Computed values

cristobalite-like GeSe2 (I-42d), (110) surface, 10.2 Å film
functional: HSE06@PBE
calculated band gap: 2.30 eV
expt.: bulk GeSe2 (amorphous): optical gap = 2.18 eV (298 K, Tauc gap)

Y2Se3 (R-3m), sheet, 1 layer
functional: HSE03
calculated band gap: 2.65 eV

FeTa (Pm-3m, No. 221)
functional: WC
calculated band gap: 0.00 eV

Cu₂Co₃(001) surface (Immm, No. 71), film thickness 6.1 Å
functional: DFT-LDA
calculated band gap: 0.00 eV

AlGaNAs(11-20) surface (R3m, No. 160), film thickness 3.6 Å
functional: GGA-PBEsol
calculated band gap: 2.12 eV

Cd₄S₃Se(010) surface (Cm, No. 8), film thickness 6.4 Å
functional: PBE+D3
calculated band gap: 2.11 eV

BiSeI(010) surface (Pnma, No. 62), film thickness 6.3 Å
functional: HSE
calculated band gap: 1.85 eV
expt.: bulk BiSeI (Pnma): optical gap = 1.32 eV (light polarised E perpendicular to c)

BiSb(11-20) surface (R3m, No. 160), film thickness 6.6 Å
functional: HSE
remark: doubtful: the step to a band edge, which was taken from another method's bands, may not hold here
calculated band gap: 0.48 eV

SnSb2Te4 (R-3m), sheet, 1 layer
functional: optB88-vdW
calculated band gap: 0.72 eV

α-quartz SiO2 (P3121)
functional: RPBE
calculated band gap: 5.96 eV
expt.: band gap = 9.0 eV (quartz, approximate)

Mg2AgAu (Fm-3m)
functional: r²SCAN
calculated band gap: 0.00 eV

monoclinic AlGaO₃(100) surface (C2/m, No. 12), film thickness 11.7 Å
functional: HSE06@PBE
calculated band gap: 4.98 eV
expt.: AlGaO3 (alloy, R-3c): band gap = 6.45 eV (film, XPS energy-loss onset)

chalcopyrite InAgSe₂
functional: PBE+D3(BJ)
calculated band gap: 0.00 eV
expt.: band gap = 1.24 eV (chalcopyrite, direct)

SrCaGe (Pnma), (001) surface, 13.8 Å film
functional: PBEsol+D3(BJ)
calculated band gap: 0.34 eV

BiSbS₃ (P2₁/m, No. 11), isolated sheet, 1 monolayer
functional: PBE+D3(BJ)
calculated band gap: 0.82 eV

TiVO4 (I-4m2), (100) surface, 5.7 Å film
functional: GGA-PBE
calculated band gap: 0.00 eV

AlGa₂PAs₂(100) surface (I-4m2, No. 119), film thickness 4.0 Å
functional: HSE06@PBE
calculated band gap: 2.43 eV

PbSiCTe (R3m), sheet, 2 layers
functional: DFT-LDA
calculated band gap: 0.22 eV

TlGaSeTe (P4/mbm), (100) surface, 12.7 Å film
functional: HSE06@PBE
calculated band gap: 1.06 eV

ZnMgCl₄ (C2/m, No. 12)
functional: GLLB-SC
calculated band gap: 6.97 eV

2H-TaS₂
functional: r²SCAN+rVV10
calculated band gap: 0.00 eV

Pb₂SeS (P4/mmm, No. 123)
functional: HSE06@PBE
calculated band gap: 0.75 eV
expt.: PbS0.5Se0.5 (alloy, Fm-3m): band gap = 0.33 eV (300 K)

Si-I(001) surface, 8.2 Å thick hydrogen-passivated film
functional: HSE
calculated band gap: 2.18 eV
expt.: bulk Si (Fd-3m): band gap = 1.11 eV (300 K)

Fe2SeS, sheet
functional: DFT-LDA
calculated band gap: 0.00 eV